β-Mg₂Si, under biaxial strain of -1% in the (111) plane by LAK => volume 20.6 Å³/atom [experiment: unstrained Mg2Si (Fm-3m): volume 21.22 Å³/atom (diffraction)]
strontium nickel hydride SrNiH₆ (space group R3̄m, No. 166) by RPA@r2SCAN => formation energy -0.22 eV/atom
intermetallic Sr₂Cu₂Zn (space group Immm, No. 71) by PET-OMAD-S (machine-learned potential) (remark: without LO-TO splitting) => highest zone-center phonon 211 cm-1
silver copper lead telluride Ag₂CuPbTe₄ (space group I4̄2m, No. 121) by SevenNet-l3i5 (machine-learned potential) => elastic constant C44 10.61 GPa, Poisson's ratio (Hill average) 0.404, longitudinal speed of sound in a polycrystal 2.502 km/s, transverse speed of sound in a polycrystal 1.005 km/s, elastic Debye temperature 105.7 K
K2LuAlO4 (space group P2/m) by MACE-MPA-0+D3(BJ) (machine-learned potential) => volume 13.3 Å³/atom
ordered Cd₀.₇₅Zn₀.₂₅Se (space group Amm2, No. 38) by r²SCAN => volume 27.2 Å³/atom
ordered ZnS₀.₇₅Te₀.₂₅ (space group R3m, No. 160), uniaxially strained by -4.5% along [0001], zero transverse strain by r²SCAN => lowest optical phonon at the zone centre (negative if imaginary) 38.32 cm⁻¹
KNaYScSe₄ (space group P2/m, No. 10) by PET-OMAD-S (machine-learned potential) => formation energy -1.65 eV/atom
Ag2HgBr2I2 (space group P1), +1.5% biaxial strain in the (010) plane, other dimensions held by r²SCAN => mean distance to the nearest neighbour 2.734 Å, shortest distance from Ag to its first shell of neighbours 2.707 Å, longest distance from Ag to its first shell of neighbours 2.850 Å
calcium tin fluoride Ca₃SnF₂ (space group Cmcm, No. 63), under biaxial strain of +0.8% in the (001) plane by GGA-PBEsol => lowest optical phonon at the zone centre (negative if imaginary) 50.21 cm⁻¹
Hf2N2O (space group I4/mmm) by WC => theoretical band gap 1.82 eV
ordered FeAl₁.₅Ga₀.₅ (space group C2, No. 5), under biaxial strain of -0.5% in the (001) plane by GGA-PBEsol => lowest optical phonon at the zone centre (negative if imaginary) 114.7 cm⁻¹
NaNCO (space group R3m, No. 160), under 2.5 GPa pressure by r2SCAN+rVV10 => hole mass (harmonic mean over directions) 2.033 m_e
HfSe2Br2 (space group P-1) by HLE17 (remark: doubtful) => hole mass (harmonic mean over directions) 2.023 m_e
LiRuF6 (space group R-3) by M11 => theoretical band gap 9.79 eV
Ag₃AsS₄ (space group I4̄2m, No. 121) by LDA (remark: doubtful: it includes the strain energy of another functional's geometry) => formation energy -0.10 eV/atom
Ag₂Zn₂In₂TeSe₅ (space group P1, No. 1) by mBEEF (remark: doubtful: it includes the strain energy of another functional's geometry) => formation energy -0.51 eV/atom
Sr2Bi2O7 (space group Imma), -0.5% biaxial strain in the (010) plane by MACE-MPA-0 (machine-learned potential) => volume 15.7 Å³/atom
BiSb₃SeTe₅ (space group Pm, No. 6) by r2SCAN+D4+SOC => formation energy -0.16 eV/atom
intermetallic MgInBi (space group F4̄3m, No. 216) by GGA-PBEsol => longitudinal speed of sound in a polycrystal 2.933 km/s, transverse speed of sound in a polycrystal 1.420 km/s, elastic Debye temperature 155.3 K
MnZrO3 (space group R-3) by PBEsol+DMFT => theoretical band gap 3.99 eV
Hg₄STe₂Se (space group Cm, No. 8) by Stillinger-Weber (force field) => transverse speed of sound in a polycrystal 1.375 km/s, elastic Debye temperature 148.4 K
Ti2W2Ru (space group I4/mmm) by rev-vdW-DF2 => density of states within about 0.2 eV of the Fermi level 0.577 states/eV per atom
HfNi4 (space group I4/m), on the lattice of TaNi4 by r²SCAN => theoretical band gap 0.00 eV